Ti3La4O9S3 (space group No. 129) was studied in r²SCANh, where its E_form equals -3.27 eV per atom.
SnU3N (space group No. 221) was studied in r2SCAN, where its maximum local magnetic moment equals 2.22 Bohr magnetons, its J_s equals 1.02 T, its abs(P(E_F)) equals 54 % and its energy advantage of parallel spin alignment over the best alternative arrangement equals 20.3 meV per magnetic atom.
Within HSE06, Ta2SrO6 (space group No. 162) is found to have a magnetization M of 0.00 μB/atom.
Within r²SCAN+rVV10, CdTl3SbO5 (space group No. 12) is found to have an E_form of -1.19 eV per atom.
Rh8B (space group No. 63) was studied in r2SCAN, where its crystal density equals 11.87 g/cm3, its atomisation energy per atom equals 5.59 eV per atom and its electronic density of states at the Fermi level N(E_F) equals 1.277 per eV per atom.
MnLiF3 (space group No. 2) was studied in r2SCAN, where its mean atomic volume equals 11.3 Å3/atom.
TiNbS4 (space group P2/m) was studied in r2SCAN, where its calculated bandgap equals 0.00 eV.
Within r2SCAN, AuPt3K2 (space group No. 63) is found to have a magnetization M of 0.00 μB/atom.
LiI (space group P63mc) was studied in PBE, where its magnetization M equals 0.00 μB/atom.
Within r2SCAN, AgLuSe2 (space group No. 156) is found to have a calculated min. direct gap of 2.02 eV.
3R-ZrCl2 was studied in diffusion Monte Carlo on cohesion (with LDA's fixed nodes, against r²SCAN), where its diffusion Monte Carlo correction to the cohesive energy equals 0.12 eV per atom.
Within r2SCAN, KAl(SO4)2 (space group P-3m1) is found to have a mean atomic volume of 13.6 Å3/atom. Measurements on KAl(SO4)2 (P321) find a volume of 12.72 Å³/atom (diffraction).